SrCaN4 [C2] | HSE06 | mean atomic volume: 14.2 Å³ per atom
CdHg2SnTe4 [I-4] | HSE06 | mean atomic volume: 38.1 Å³ per atom
CZr3 [C2/m] | PBEsol | mean atomic volume: 18.6 Å³ per atom
Co2CrNi2 [C2/m] | HSE06 (remark: doubtful: the cell isn't fully relaxed) | mean atomic volume: 12.2 Å³ per atom
Sc5AgS8 [F-43m] | PBEsol | mean atomic volume: 21.3 Å³ per atom
Ca6HfSe8 [Fm-3m] | MACE-MPA-0 (machine-learned potential) | mean atomic volume: 27.9 Å³ per atom
Ca5Pd [P-62m] | LDA | mean atomic volume: 29.9 Å³ per atom
Bi3SbSe2Te4 [R3m], +1.5% uniaxial strain along [1-100] | r2SCAN+D3(BJ) | mean atomic volume: 32.4 Å³ per atom
LuNaPo2 [R-3m], +2.4% uniaxial strain along [11-20] | r2SCAN | mean atomic volume: 33.5 Å³ per atom
beta-PbO [Pbcm], +1% biaxial strain in the (100) plane | r2SCAN+rVV10 | mean atomic volume: 19.5 Å³ per atom [experiment: unstrained PbO (Pbcm): volume 19.30 Å³/atom (diffraction)]
Hg2Mg3S6Zn [Cm] | HSE06 | mean atomic volume: 23.3 Å³ per atom
Ba2SrCa7Mg2 [I4mm] | MACE-MPA-0 (machine-learned potential) | mean atomic volume: 42.7 Å³ per atom
CrB [Cmcm] | PBEsol | mean atomic volume: 8.1 Å³ per atom [experiment: volume 8.55 Å³/atom (diffraction)]
CuInSiTe4 [I-4] | r2SCAN | mean atomic volume: 31.7 Å³ per atom
N2PbSi [I-42d] | r2SCAN+rVV10 | mean atomic volume: 13.5 Å³ per atom
ordered Sn0.2Ge0.7Si0.1 [Cm] | HSE06 | mean atomic volume: 24.8 Å³ per atom
Ga3PSb2 [I-4m2], at 0.5 GPa | PET-OMat-S (machine-learned potential) | mean atomic volume: 26.5 Å³ per atom
Ca6S8Ti [Fm-3m] | r2SCAN | mean atomic volume: 23.7 Å³ per atom
In2La3Zn [P4/mmm], +2.25% biaxial strain in the (001) plane | PET-MAD-S 1.6 (machine-learned potential) | mean atomic volume: 29.1 Å³ per atom
Al4NiSc3 [Im-3m] | LDA | mean atomic volume: 16.7 Å³ per atom
Au2CsF8Li [Imm2] | HSE06 | mean atomic volume: 19.1 Å³ per atom
B4VZr2 [Immm], -1.2% biaxial strain in the (001) plane | r2SCAN | mean atomic volume: 10.9 Å³ per atom
PbSi3 [C2/m] | PBEsol | mean atomic volume: 24.1 Å³ per atom
half-Heusler NbRhSn | MS2 | mean atomic volume: 19.3 Å³ per atom [experiment: volume 19.21 Å³/atom (diffraction)]
ordered Ba0.25Sr0.75O [Pm-3m], -1% biaxial strain in the (001) plane | PBEsol | mean atomic volume: 17.7 Å³ per atom
zinc-blende AlP [F-43m] | r2SCAN | mean atomic volume: 20.6 Å³ per atom
Cu2HgIn2S5 [Cm] | BEEF-vdW | mean atomic volume: 23.4 Å³ per atom
SSeTe2Zn4 [Cm], +1.5% uniaxial strain along [010] | PET-OMat-S (machine-learned potential) | mean atomic volume: 25.8 Å³ per atom
AuCs2NaO [P4/mmm] | MACE-MPA-0 (machine-learned potential) | mean atomic volume: 32.9 Å³ per atom
H2O6Sb2Zr [P-3m1] | SevenNet-l3i5+D3(BJ) (machine-learned potential) | mean atomic volume: 16.9 Å³ per atom
B2Ga2Ta3 [Immm] | r2SCAN | mean atomic volume: 13.1 Å³ per atom
Co6GaSn4Zn [P6/mmm] | MACE-MPA-0 (machine-learned potential) | mean atomic volume: 16.3 Å³ per atom